First-principles data

Crystal & Space group & System & Theory & Result & measured \\
\hline
KPtO6I & P312, trigonal & -0.75% biaxial strain in the (11-20) plane & r2SCAN0 & computed minimum direct band gap 4.946 eV & - \\
thortveitite-type yttrium disilicate & - & +1.5% biaxial strain in the (100) plane, other dimensions held & hybrid DFT (HSE06) & computed minimum direct band gap 6.497 eV & - \\
SrB2PtO6 & R-3, rhombohedral & at 6 GPa & DFT (PBEsol) & computed minimum direct band gap 2.578 eV & - \\
Sr2CdSb2 & Cmc21, orthorhombic & +1% uniaxial strain along [001] & LAK & computed minimum direct band gap 1.231 eV & - \\
CdZnSn2Sb4 & I-4, tetragonal & - & HISS & computed minimum direct band gap 0.662 eV; directionally averaged hole effective mass (harmonic mean) 0.086 m_e & - \\
SrCa4CdSe6 & C2/m, monoclinic & -1.2% biaxial strain in the (010) plane & DFT (PBEsol) & computed minimum direct band gap 1.946 eV & - \\
BeCdZn2Te4 & R3m, rhombohedral & - & hybrid DFT (HSE06) & computed minimum direct band gap 2.027 eV & - \\
BiSbV2O8 & P2, monoclinic & +1.5% biaxial strain in the (100) plane & DFT (PBEsol) & computed minimum direct band gap 2.457 eV & - \\
Be2Cd2SeTe3 & Fmm2, orthorhombic & - & HISS & computed minimum direct band gap 2.521 eV & - \\
Al3PSb2 & P3m1, trigonal & at 3 GPa & r2SCAN0 & computed minimum direct band gap 2.031 eV & - \\
Ba3HfTi2O9 & P-3m1 & - & DFT (PBEsol) & computed minimum direct band gap 2.310 eV & - \\
h-boron nitride & - & -1.2% biaxial strain in the (0001) plane & LDA (VWN) & computed minimum direct band gap 4.510 eV & BN (hexagonal (h-BN), P63/mmc): smallest direct gap 6.4 eV (film, 300 K, photocurrent spectroscopy) \\